DFT results

rhombohedral ordered InP0.5Sb0.5 (R3m, #160), at 2 GPa
functional: PBE
remark: doubtful
near-Fermi-level density of states (DOS, window half-width ≈ 0.2 eV): 0.051 states/eV per atom

TaNb2Ru9 (Cmmm), +1.6% biaxial strain in the (100) plane
functional: PBEsol
volume per atom: 14.6 Å³ per atom

orthorhombic PbWO5 (lead tungsten oxide) (Pmm2, #25), at 8 GPa
functional: r2SCAN
cell length a: 3.789 Å
b: 13.52 Å
c: 3.831 Å
density ρ: 7.971 g/cc
average nearest-neighbor distance: 1.900 Å
average Pb-site bond length (5 nearest neighbors): 2.097 Å

ordered PtSe0.25S1.75, atomically thin sheet
functional: r2SCAN
remark: doubtful
CBM depth below vacuum: 4.68 eV

monoclinic MoV3O8 (molybdenum vanadium oxide) (Cm, #8), at 3 GPa
functional: vdW-DF-C09
volume per atom: 11.2 Å³ per atom

rhombohedral BaTiO3, uniaxially strained by -0.5% along [0001]
functional: PET-MAD-S 1.6 (machine-learned potential)
volume per atom: 13.0 Å³ per atom
observed: unstrained BaTiO3 (R3m): volume = 12.84 Å³/atom (diffraction)

trigonal ordered MoS0.5Se1.5 (P-3m1, #164)
functional: GFN1-xTB (tight binding)
remark: doubtful: it relaxed to a cell whose proportions differ from the given one's by over 8%
electron effective mass m*: 1.03 m_0

MoSe2 (molybdenum selenide), atomically thin sheet
functional: PBEsol
remark: doubtful
electron effective mass m*: 0.54 m_0

rock-salt BaS (Fm-3m), +1% uniaxial strain along [110]
functional: AM05
lowest zone-center optical phonon frequency (negative if imaginary): 146.9 cm-1

triclinic AlCu intermetallic (P-1, #2), uniaxially strained by -2% along [001]
functional: EAM (force field)
volume per atom: 13.3 Å³ per atom
observed: unstrained AlCu (C2/m): volume = 14.03 Å³/atom (diffraction)

W2MoO9 (Cmmm), +3% biaxial strain in the (100) plane
functional: MACE-MPA-0 (machine-learned potential)
volume per atom: 16.4 Å³ per atom

trigonal HgAs2O6 (P-31m, #162), ε_biax = +2.25% in the (0001) plane, all other strains zero
functional: PBEsol
average nearest-neighbor distance: 1.936 Å
minimum first-shell coordination distance d_min of As: 1.876 Å
maximum distance from As to its first-shell neighbors: 1.876 Å

NbMoS4 (niobium molybdenum sulfide), atomically thin sheet, uniaxial ΔL/L_0 = +0.75% along the in-plane direction orthogonal to a shortest lattice vector
functional: r2SCAN
work function φ: 6.17 eV

monoclinic KAu3S2 (potassium gold sulfide) (C2/m, #12)
functional: PET-MAD-S 1.6+D3(BJ) (machine-learned potential)
remark: doubtful: it relaxed to a cell whose proportions differ from the given one's by over 8%
compression modulus: 34 GPa

Ga2Al2BP5 (R3m)
functional: GFN1-xTB (tight binding)
remark: without LO-TO splitting
ω_max(Γ): 649 cm-1

trigonal Mg3O2S (P-3m1, #164)
functional: revPBE
volume per atom: 12.5 Å³ per atom